First-principles data

Compound, Symmetry, System, Method, Calculated E_g [eV], measured
ordered W0.5Mo0.5S2, "P-6m2, hexagonal", +1% uniaxial strain along [11-20], r2SCAN, 1.02, "unstrained W0.5Mo0.5S2 (alloy, P63/mmc): band gap 1.4 eV (photoluminescence at ambient conditions)"